Computed values

formula, symmetry, case, theory, result, measured
ordered ZnSe0.5Te0.5, #156, -, Stillinger-Weber (force field), softest optical mode frequency at q = 0 (negative if unstable) 76.24 cm^-1, -
SnO2, P42/nmc, -, PBEsol, softest optical mode frequency at q = 0 (negative if unstable) -30.48 cm^-1, -
LuScO3, #160, -, PBEsol, softest optical mode frequency at q = 0 (negative if unstable) 120.8 cm^-1, -
HfTi2N3, P-3m1, -, PET-OMat-S (machine-learned potential), softest optical mode frequency at q = 0 (negative if unstable) 127.7 cm^-1, -
CuAu-ordered Ga0.5Al0.5As, -, ε_biax = -2% in the (001) plane, GFN1-xTB (tight binding), softest optical mode frequency at q = 0 (negative if unstable) 50.94 cm^-1, -
beta-K2CO3, #15, -, PBE, softest optical mode frequency at q = 0 (negative if unstable) 61.61 cm^-1; average electronic part of the relative permittivity 2.314; direction-averaged n(0) 1.521, "K2CO3 (monoclinic): refractive index 1.426 (at 589 nm, lower of two listed indices)"
hexagonal CdS, -, "biaxially strained by +3% in the (0001) plane, cell otherwise fixed", Stillinger-Weber (force field), softest optical mode frequency at q = 0 (negative if unstable) 93.86 cm^-1, -
ordered Sc0.5Al0.5N, #33, -, r2SCAN, softest optical mode frequency at q = 0 (negative if unstable) 164.0 cm^-1; average electronic part of the relative permittivity 5.363; direction-averaged n(0) 2.316, -
In3PSb2, #119, ε_biax = +1% in the (001) plane, PET-MAD-S 1.6 (machine-learned potential), softest optical mode frequency at q = 0 (negative if unstable) 42.41 cm^-1, -
NbWO4, Cmmm, +1% biaxial strain in the (001) plane, PBE, softest optical mode frequency at q = 0 (negative if unstable) 144.6 cm^-1, -
GeSi2, #164, ε_biax = +3.6% in the (0001) plane, PBEsol, softest optical mode frequency at q = 0 (negative if unstable) 70.18 cm^-1, -
1T-RhTe2, #164, ε_biax = -1.2% in the (0001) plane, PBE, softest optical mode frequency at q = 0 (negative if unstable) 109.1 cm^-1, -
ZrTiO4, Cmmm, +4.5% shear strain between [100] and [010], PET-OMAD-S (machine-learned potential), softest optical mode frequency at q = 0 (negative if unstable) -178.5 cm^-1, -
cristobalite-type BPO4, #82, uniaxial strain ε = -0.5% along [110], PBE, softest optical mode frequency at q = 0 (negative if unstable) 218.3 cm^-1; average electronic part of the relative permittivity 2.596; direction-averaged n(0) 1.611, "unstrained BPO4 (high-cristobalite type, I-4): refractive index 1.597 (at 589 nm, mean index); unstrained BPO4 (tetragonal I-4): electronic permittivity 2.7 (single crystal, in the basal plane, 300 K, FTIR reflectivity)"
ordered Ta0.5Nb0.5O2, #31, -, SevenNet-0 (machine-learned potential), softest optical mode frequency at q = 0 (negative if unstable) 54.68 cm^-1, -
TaWN, #156, -, PET-OMAD-S (machine-learned potential), softest optical mode frequency at q = 0 (negative if unstable) 82.64 cm^-1, -